Simulation summary

CsErS2 (R-3m) / mBEEF / volume per atom 29.4 Å³/atom
Mo4Ti5 (P-3m1), +1.2% (10-10) biaxial strain / EAM (force field) / volume per atom 16.8 Å³/atom
BiPbCa2O6 (R3), -1.5% (10-10) biaxial strain / PBEsol / volume per atom 14.3 Å³/atom
IrMn2O4 (P2/m) / SevenNet-0 (machine-learned potential) / volume per atom 11.9 Å³/atom
In3Ru (P42/mnm), -0.75% (110) biaxial strain / HSE06 / volume per atom 22.1 Å³/atom
In4BNP4 (R3m), uniaxial [0001] strain of -3.6% / N12 / volume per atom 19.9 Å³/atom
CoFeNb10 (I4/mmm) / SevenNet-0 (machine-learned potential) / volume per atom 17.1 Å³/atom
CH4N2Se (Pmc21) / r2SCAN+D3(BJ) / volume per atom 11.6 Å³/atom
Eu2STe (P4/mmm), uniaxial [100] strain of +3% / r2SCAN / volume per atom 30.9 Å³/atom
Pt10TiZrP2 (I4/mmm) / r2SCAN / volume per atom 15.6 Å³/atom
Al6CuRu2 (C2/c) / MACE-MPA-0 (machine-learned potential) / volume per atom 16.7 Å³/atom
Nb2V2PdIn (Cmm2), -0.8% uniaxial strain along [010] / PBEsol / volume per atom 15.9 Å³/atom
HfNbCoGe2 (C2/m), +2% biaxial strain in the (001) plane / r2SCAN / volume per atom 16.0 Å³/atom
SnCaC2O6 (R-3) / LDA / volume per atom 12.4 Å³/atom
FeZnPb2O6 (R3) / r2SCAN / volume per atom 12.5 Å³/atom
ZnHg2Cd3Te6 (P3m1), +0.8% (0001) biaxial strain / PBEsol / volume per atom 33.4 Å³/atom
NiAu4 (I4/mmm) / PBEsol / volume per atom 15.6 Å³/atom
AlZn4Sc5 (P4/mmm) / WC / volume per atom 18.2 Å³/atom
GaYCl6 (R-3) / SevenNet-0 (machine-learned potential) / volume per atom 26.2 Å³/atom
U3Si (I4/mmm) / PBEsol+SOC / volume per atom 18.5 Å³/atom [lab value: U3Si (Pm-3m): volume 20.52 Å³/atom (diffraction)]
LiNaFr2S2 (P-4m2) / PBEsol / volume per atom 28.4 Å³/atom
MoW (Fd-3m) / rev-vdW-DF2 / volume per atom 15.9 Å³/atom
Zr5HfN6 (P-62m) / r2SCAN / volume per atom 13.1 Å³/atom
Be4NaSb3 (R-3m) / SevenNet-l3i5 (machine-learned potential) / volume per atom 20.2 Å³/atom
ZnSe (P42/mnm), -0.75% (100) biaxial strain / PBEsol / volume per atom 23.5 Å³/atom [lab value: unstrained ZnSe (F-43m): volume 22.55 Å³/atom (diffraction)]
La4GeAsTe2 (P2/m), +1% (010) biaxial strain / PBEsol / volume per atom 31.3 Å³/atom
Ga4BPAs4 (Imm2) / BLYP / volume per atom 22.6 Å³/atom
CI3F3Si (C2/m), under an applied pressure of 4.5 GPa / r2SCAN+D3(BJ) / volume per atom 22.3 Å³/atom
GaRh6Ta (P4/mmm) / PBEsol / volume per atom 13.9 Å³/atom
YAuCu4 (F-43m) / PBEsol / volume per atom 14.4 Å³/atom
Nb10Ta (C2/m), +1.5% (001) biaxial strain / r2SCAN / volume per atom 18.1 Å³/atom
Pb3O4 (Pbam), uniaxial [100] strain of +1% / optB88-vdW / volume per atom 17.8 Å³/atom [lab value: unstrained Pb3O4 (P42/mbc): volume 18.20 Å³/atom (293 K, diffraction)]